CuInP2Se6 (P-31c): calculated and measured properties

Lattice constant c. Calculations give 12.97 Å with PBE+D3(BJ). Experiment gives 13.34 Å (trigonal), 13.358 Å (diffraction) and 13.35 Å (powder, X-ray diffraction).

Lattice constant a. Calculations give 6.356 Å with PBE+D3(BJ). Experiment gives 6.402 Å (powder, X-ray diffraction), 6.392 Å (trigonal), 6.395 Å (trigonal) and 6.386 Å (295 K, powder X-ray diffraction).